First-principles data

1. orthorhombic CsBi₃Se₅ in Pnma: rev-vdW-DF2 lattice constant a 22.577 Å, lattice constant b 4.171 Å, lattice constant c 12.473 Å; vs experiment: a = 22.74, b = 4.171, c = 12.472 Å (293 K, diffraction, on the paper's own axes)
2. triclinic Ba₆Al₄(B₆O₁₃)(B₆O₁₄)(BO₃)₂ in P1̄: revPBE+D3 lattice constant a 7.061 Å, lattice constant b 13.944 Å, lattice constant c 14.823 Å, cell angle α 86.56 degrees, cell angle β 88.95 degrees, cell angle γ 83.31 degrees
3. MgCu2-type GdAl₂: BLYP lattice constant a 8.016 Å; vs experiment: a = 7.906 Å (Cu2Mg type)
4. cubic KZnF₃: rVV10 lattice constant a 4.099 Å; vs experiment: a = 4.058 Å (cubic perovskite)
5. hexagonal Sc₅Sn₃ in P6₃/mcm: r²SCAN lattice constant a 8.425 Å, lattice constant c 6.096 Å; vs experiment: a = 8.35, c = 6.055 Å (diffraction)
6. C15 ScNi₂: GGA-PBEsol lattice constant a 6.814 Å; vs experiment: a = 6.926 Å (C15 Cu2Mg type)
7. C15 ZrV₂ in Fd3̄m: optB88-vdW lattice constant a 7.323 Å; vs experiment: a = 7.44 Å (hydrogen-free compound)
8. sulvanite Cu₃NbSe₄: vdW-DF-cx lattice constant a 5.601 Å; vs experiment: a = 5.638 Å (X-ray diffraction)
9. tetragonal Cr₅Ge₃ in I4/mcm: r²SCANh lattice constant a 9.953 Å, lattice constant c 4.982 Å; vs experiment: a = 9.41, c = 4.783 Å (D8_m (W5Si3 type))
10. antifluorite Na2S in Fm-3m: LAK lattice constant a 6.466 Å; vs experiment: a = 6.526 Å (antifluorite)
11. orthorhombic Ba₄B₁₁O₂₀F in Cmc2₁: GGA-PBEsol lattice constant a 18.862 Å, lattice constant b 10.680 Å, lattice constant c 8.622 Å; vs experiment: a = 18.811, b = 10.715, c = 8.603 Å (296 K, diffraction, on the paper's own axes)
12. monoclinic Bi₃O₄Cl in C2/c: GGA-PBE lattice constant a 19.749 Å, lattice constant b 5.798 Å, lattice constant c 5.823 Å, cell angle β 107.10 degrees
13. half-Heusler LiZnN: rVV10 lattice constant a 4.949 Å; vs experiment: a = 4.877 Å (fluorite type)
14. β-UO₃: SCAN (remark: it relaxed far from the starting structure) lattice constant a 4.058 Å, lattice constant b 14.138 Å, lattice constant c 10.550 Å, cell angle β 93.87 degrees
15. hexagonal IrSi₃ in P6₃mc: BEEF-vdW lattice constant a 4.769 Å, lattice constant c 6.443 Å; vs experiment: a = 4.35, c = 6.63 Å (hexagonal)
16. GdAlO₃ perovskite: AM05 lattice constant a 5.318 Å, lattice constant b 7.434 Å, lattice constant c 5.230 Å; vs experiment: a = 5.305, b = 7.449, c = 5.254 Å (295 K, diffraction, on the paper's own axes)